Computed values

| crystal | symmetry | theory | remark | mean atomic volume [Å³/atom] | experimental value |
|---|---|---|---|---|---|
| Ba2SH2 | P-3m1 | PET-OMAD-S (machine-learned potential) | - | 24.9 | - |
| KNi2Te2 | Fmmm | HSE06 | doubtful: it relaxed to a cell whose proportions differ from the given one's by over 8% | 23.9 | - |
| triclinic AlPS3Se | P1 | r2SCAN | - | 23.7 | - |
| Ir3Rh3TiAl | Fmmm | r2SCAN | - | 14.0 | - |
| tetragonal RuCo2GeSi2 | P4mm | PBEsol | - | 11.6 | - |
| Cr3Si-type Ta3Pt | - | r2SCAN | - | 17.3 | - |
| Fe4Pt5 | I4/mmm | PBEsol | - | 13.6 | - |
| Co2VSiGe | Cmcm | PBEsol | - | 12.6 | - |
| orthorhombic ZnTe | C222 | r2SCAN | - | 25.9 | ZnTe (F-43m): volume 28.08 Å³/atom (diffraction) |
| monoclinic BaPdIn | C2/m | r2SCAN | - | 29.4 | - |
| Cs2MgCdAs2 | P-4m2 | mBEEF | - | 32.4 | - |
| MgY2Zn4 | C2/m | GAM | - | 21.0 | - |
| tetragonal Cs2WOCl5 | I4mm | PET-MAD-S 1.6 (machine-learned potential) | - | 29.9 | - |
| monoclinic NbSn2PtS8 | P2/m | r²SCAN+D3(BJ) | - | 21.7 | - |
| MgSn5Te6 | C2/m | PBEsol | - | 30.3 | - |
| LaAg4Si2 | P2/m | PBEsol | - | 18.5 | - |